{"formula": "β-Li3TaO4", "sg": "C2/c, #15", "case": "Pd on the Li site (site 1 of 3), 1 of 12 replaced", "experimental value": "undoped Li3TaO4 (C2/c): smallest direct gap 4.85 eV (diffuse reflectance)", "xc": "LDA", "remark": "doubtful", "calculated largest Eg near the Fermi energy [eV]": 1.433}
{"formula": "Ag4Cu", "case": "(001)-cut slab, film thickness ca. 11 Å, Miller indices {103} in the underlying tetragonal lattice, Zn substitution at the outermost Ag positions", "xc": "r²SCAN", "mean density of states in a window of roughly ±0.2 eV centred on EF [states/eV per atom]": 0.335}
{"formula": "FrNaH2", "sg": "P4/nmm, #129", "xc": "PET-MAD-S 1.6 (machine-learned potential)", "E_form [eV per atom]": -0.2}
{"formula": "Si8C7Ge", "sg": "Amm2", "case": "N substituting for C (site 1 of 4), 1 in 14", "xc": "r²SCAN", "ΔE_sub [eV]": -0.2}
{"formula": "Mg3Pd4Al2", "sg": "P-3m1, #164", "case": "(10-10) surface plane, film 11.3 angstroms in thickness", "xc": "r²SCAN", "calculated band-gap energy [eV]": 0.0}
{"formula": "AgBSe2", "sg": "P-1, #2", "case": "two-dimensional crystal, 2-layer-thick film", "xc": "v2-sregTM", "me* [mₑ]": 0.46}
{"formula": "ordered Mg0.5Cd0.5S", "sg": "Pmmn, #59", "case": "(010) surface plane, film 15.9 angstroms in thickness", "xc": "LDA", "remark": "doubtful: it includes the strain energy of another functional's geometry", "surface energy γ [J m⁻²]": 0.6}
{"formula": "Cd5ZnTe6", "sg": "R3, #146", "case": "Sb on the Te site (site 3 of 4), 1 of 12 replaced", "xc": "GGA-PBEsol", "remark": "doubtful", "net spin magnetic moment per cell [μ_B]": 0.472, "maximum local spin moment [μ_B]": 0.067}
{"formula": "CdHg2STe2", "sg": "C2", "case": "neutral Cd vacancy, 24-atom cell", "xc": "HSE", "calculated largest Eg near the Fermi energy [eV]": 1.615, "calculated E_LUMO − E_HOMO [eV]": 0.000}
{"formula": "ordered In0.5Ga0.5B2As3", "sg": "Cm, #8", "xc": "SCAN+rVV10", "hole eff. mass (directional harmonic avg.) [mₑ]": 0.211}
{"formula": "Sc4IrCu2Al", "sg": "R-3m, #166", "xc": "GGA-PBEsol", "volume per atom [A^3/atom]": 17}
{"formula": "AgCd2TlS4", "sg": "I-42m, #121", "xc": "SOGGA", "calculated band-gap energy [eV]": 0.1}
{"formula": "ordered InAs0.75Sb0.25", "sg": "P1, #1", "case": "neutral O at an interstitial site, cell size N_atoms = 32", "xc": "PBEsol+D3(BJ)", "remark": "doubtful: the k-points may have missed a band edge, or a crossing of bands", "calculated E_LUMO − E_HOMO [eV]": 0.044}
{"formula": "ordered AlAs0.4Sb0.6", "sg": "R3m, #160", "case": "(11-20) surface plane, film 8.4 angstroms in thickness", "xc": "HISS", "calculated band-gap energy [eV]": 1.7}
{"formula": "Ru2Co5", "case": "(0001)-cut slab, around 14 Å thick, {111} surface in the parent cubic setting, substitutional Ir on the outermost Ru sites", "xc": "GGA-PBEsol", "net spin moment [μ_B/atom]": 1.3}
{"formula": "ordered Hg0.2Zn0.8S0.2Te0.7Se0.1", "sg": "C2, #5", "xc": "Stillinger-Weber (force field)", "Voigt–Reuss–Hill shear modulus [GPa]": 22.84, "Hill Young's modulus EH [GPa]": 61.08, "maximum phonon frequency at Γ (simulation cell) [1/cm]": 406.2, "energy of mixing ΔE_mix (reference states: HgZn4SSe4 and HgZn4STe4, both in space group I-4m2) [meV/atom]": 4.106, "νH": 0.337, "polycrystalline longitudinal sound velocity [km/s]": 3.920}
{"formula": "Cu2CdGeSe4", "sg": "Fmm2, #42", "xc": "PET-OMat-S (machine-learned potential)", "volume per atom [A^3/atom]": 24}
{"formula": "ScAgV2O7", "sg": "C2, #5", "case": "neutral O vacancy (site 3 of 4), cell size N_atoms = 33", "xc": "DD-PBE0", "calculated E_LUMO − E_HOMO [eV]": 1.893, "net spin magnetic moment per cell [μ_B]": 2, "maximum local spin moment [μ_B]": 0.749}
{"formula": "YPd2ZnGa2", "sg": "P-3m1, #164", "xc": "HISS", "calculated band-gap energy [eV]": 0.0}
{"formula": "Nb3AsP2", "sg": "Fdd2, #43", "case": "(010) surface plane, film 14.3 angstroms in thickness", "xc": "BEEF-vdW", "remark": "doubtful: it includes the strain energy of another functional's geometry", "surface energy γ [J m⁻²]": 2.0}
{"formula": "Ba3AsPO2Se6", "sg": "P3m1, #156", "xc": "r²SCAN", "ρ [g/cc]": 4.558, "average nearest-neighbor distance [Å]": 2.181, "a [Å]": 7.317, "c lattice constant [Å]": 8.043, "mean P NN distance [Å]": 1.515, "mean As NN distance [Å]": 1.686}
{"formula": "CrCo4", "sg": "I4/m, #87", "case": "(001) surface plane, film 6.9 angstroms in thickness", "xc": "GGA-PBEsol", "remark": "doubtful", "mean density of states in a window of roughly ±0.2 eV centred on EF [states/eV per atom]": 1.451, "spin polarization ratio near the Fermi energy [%]": -42.07, "maximum local spin moment [μ_B]": 2.490}
{"formula": "InB4Sb5", "sg": "Cm, #8", "case": "neutral Sb vacancy (next to 2 B), vs. pure elements, 30 atoms/cell", "xc": "r²SCAN", "remark": "doubtful: it includes the strain energy of another functional's geometry", "ΔEf [eV]": 0.3}
{"formula": "BaScAuTe3", "sg": "P21/m, #11", "case": "(001) surface plane, film 9.6 angstroms in thickness", "xc": "HSE", "average nearest-neighbor distance [Å]": 2.917, "separation of the film's two opposite outermost atomic planes [Å]": 7.346, "closest atom–atom distance [Å]": 2.749}
{"formula": "Zr2Sn", "sg": "Pnma", "case": "(100) surface, 11.8 Å film", "xc": "mTASK", "electron work function [eV]": 2.9}
{"formula": "HoTl3", "sg": "Pm-3m, #221", "xc": "HSE", "mean density of states in a window of roughly ±0.2 eV centred on EF [states/eV per atom]": 0.386, "spin polarization ratio near the Fermi energy [%]": -12.00, "maximum local spin moment [μ_B]": 4.091}
{"formula": "Pt4Sn", "sg": "Imma, #74", "case": "(001) surface plane, film 7.3 angstroms in thickness", "xc": "r²SCAN", "average nearest-neighbor distance [Å]": 2.689, "separation of the film's two opposite outermost atomic planes [Å]": 5.505, "closest atom–atom distance [Å]": 2.657}
{"formula": "Ti4SiBi2", "sg": "I4/mcm, #140", "xc": "GGA-PBEsol", "remark": "without LO-TO splitting", "highest phonon wavenumber at q = 0 (without LO–TO splitting) [1/cm]": 472}
{"formula": "Ta5Fe", "sg": "P4/mmm, #123", "case": "(110) surface plane, film 9.0 angstroms in thickness", "xc": "r²SCAN", "remark": "doubtful: it includes the strain energy of another functional's geometry", "surface energy γ [J m⁻²]": 2.6}
{"formula": "Ti2Rh", "sg": "I4/mmm, #139", "case": "Mg on the Rh site, 1 of 9 replaced", "xc": "GGA-PBEsol", "ΔE_sub [eV]": 2.7}
{"formula": "CoTi2S4", "sg": "C2/m, #12", "xc": "HSE", "calculated band-gap energy [eV]": 0.0}
{"formula": "LaN2", "sg": "C2/c", "case": "(010) surface, 8.2 Å film", "xc": "optPBE-vdW", "electron work function [eV]": 2.7}